compound & symmetry & system & measured & theory & remark & result \\
\hline
Ga3AlSb2As2 & P-4m2 & - & - & DFT (r2SCAN) & doubtful & average electron effective mass 0.06 m_e \\
InScN2 & P3m1 & - & - & PW91 & - & V/N 15 Å^3/atom \\
orthorhombic MgGeN2 & Pna21 & +1.5% biaxial strain in the (001) plane, other dimensions held & - & DFT (PBEsol) & - & average in-plane stress (tensile positive) 5.471 GPa \\
B$_{2}$NSb & P3m1 & at 2 GPa & - & DFT-LDA & - & V/N 12 Å^3/atom \\
BGa$_{2}$InN$_{4}$ & Pm & - & - & DFT (r2SCAN) & doubtful & harmonic average of the effective mass of holes over crystal directions 0.497 m_e \\
ordered Hg$_{0.5}$Zn$_{0.5}$O & R3m & - & - & DFT-LDA & - & lowest zone-center optical phonon frequency (negative if imaginary) 26.34 cm-1 \\
AuLa$_{2}$Pt & Amm2 & +1.2% shear strain between [010] and [100] & - & DFT (PBEsol) & - & DOS within ~0.2 eV of E$_{F}$ 0.816 states/eV per atom; strain-induced change in total energy 0.356 meV atom⁻¹; shearing stress (τ) 0.372 GPa \\
wurtzite AlSb & P6$_{3}$mc & +1% biaxial strain in the (10-10) plane & unstrained AlSb (F-43m): electronic permittivity = 10.24 (300 K) & DFT (PBE) & doubtful & ε$_{∞}$ (isotropic average) 11.94 \\
O$_{8}$Ru$_{3}$Ti & C2/m & -1% uniaxial strain along [001] & - & optB88-vdW & - & DOS within ~0.4 eV of E$_{F}$ 0.713 states/eV per atom; strain-induced change in total energy 0.242 meV atom⁻¹; σ$_{uniaxial}$ (tensile > 0) -0.743 GPa \\
NiSbS4 & P2/m & - & - & DFT (PBEsol) & - & density ρ 4.611 g/cc; mean nearest-neighbour distance 2.346 Å; lattice parameter along the a axis 5.279 Å; unit cell dimension b 3.509 Å; c-axis length 6.003 Å; ∠(a, c) of the conventional cell 90.03 deg \\
ordered W$_{0.75}$Mo$_{0.25}$S$_{2}$ & Imm2 & -1% biaxial strain in the (010) plane & - & GFN1-xTB (tight binding) & doubtful & average electron effective mass 1.12 m_e \\
hexagonal close-packed Sn & - & - & Sn (I41/amd): volume = 27.06 Å³/atom (298 K, diffraction) & MACE-MPA-0 (machine-learned potential) & - & V/N 27 Å^3/atom \\
GeTiO3 & Pm-3m & - & - & DFT (PBE) & - & K$_{0}$ 182 GPa \\
Mn$_{2}$SbTe$_{5}$V & - & 2D sheet & - & MS2 & - & total magnetic moment per atom 1.3 μ_B/atom \\
AlGaN$_{3}$Sc & I4mm & - & - & DFT (PBEsol) & doubtful & harmonic average of the effective mass of holes over crystal directions 0.319 m_e \\
Ti2N2O & Cmc21 & on the lattice of Ge2N2O & - & PBE+U & - & calculated bandgap 2.3 eV \\
CoNi & Pm$\bar{3}$m & - & - & MEAM (force field) & - & energy difference ΔE with respect to the P2/m phase 134.5 meV atom⁻¹ \\
LiV4Fe3O12 & R-3 & - & - & PBE+U & - & ΔH$_{f}$ -2.1 eV atom⁻¹ \\
AlGa$_{3}$P$_{3}$Sb & Pmm2 & - & - & GW (G0W0 from PBEsol) & doubtful: the k-points may have missed a band edge, or a crossing of bands & calculated bandgap 1.3 eV \\
BaO$_{6}$SrTi$_{2}$ & Amm2 & -3% biaxial strain in the (001) plane & - & rigid-ion Morse (force field) & doubtful: it relaxed to a cell whose proportions differ from the given one's by over 8% & strain-induced change in total energy 17.45 meV atom⁻¹; average in-plane stress (tensile positive) -7.850 GPa \\
In4TeSeS2 & - & sheet & - & WC & doubtful & IP 5.5 eV \\
LuN$_{3}$Sc$_{2}$ & Immm & - & - & DFT (r2SCAN) & - & V/N 12 Å^3/atom \\
CaIn2Si2 & P4mm & - & - & PW91 & doubtful & DOS within ~0.2 eV of E$_{F}$ 0.169 states/eV per atom \\
MgO$_{2}$Sn & Imma & Imm2 order & - & DFT (r2SCAN) & - & energy per atom referenced to the Imma atomic arrangement 0.000 meV atom⁻¹ \\
O$_{6}$SnSr$_{2}$Ti & P4/mmm & - & - & DFT (PBE) & doubtful & harmonic average of the effective mass of holes over crystal directions 1.123 m_e \\
2H-S$_{2}$Sn & - & - & smallest direct gap = 2.88 eV (CdI2 type (C6), direct transition, optical absorption) & PBE+D3(BJ) & - & calculated min. direct gap 1.700 eV \\
MgCdZn2Te4 & Cm & +0.75% biaxial strain in the (001) plane & - & PBE0@PBE & - & calculated bandgap 2.6 eV \\
ordered In$_{0.25}$Al$_{0.75}$N & Pm & - & - & DFT (PBE) & - & V/N 12 Å^3/atom \\
CdO$_{6}$Zn$_{5}$ & R3 & on the lattice of MgZn5O6 & - & HSE06@PBE & - & calculated bandgap 2.3 eV \\
CdI2-type HfSe$_{2}$ & - & - & - & PET-MAD-S 1.6+D3(BJ) (machine-learned potential) & - & polycrystalline shear modulus in the Voigt-Reuss-Hill approximation 27.80 GPa; Hill Young's modulus E$_{H}$ 67.90 GPa; C11 116.7 GPa; C12 22.65 GPa; C13 11.10 GPa; C33 62.22 GPa \\
HfO$_{4}$V & Cmmm & +2.25% uniaxial strain along [001] & - & DFT (PBEsol) & - & DOS within ~0.2 eV of E$_{F}$ 0.520 states/eV per atom; spin polarisation near the Fermi level 99.99 %; maximum local spin moment 1.018 μB; strain-induced change in total energy 4.813 meV atom⁻¹; σ$_{uniaxial}$ (tensile > 0) 6.577 GPa \\
AsSbTe$_{5}$Ti$_{2}$ & P3m1 & - & - & rev-vdW-DF2 & - & DOS within ~0.2 eV of E$_{F}$ 0.797 states/eV per atom \\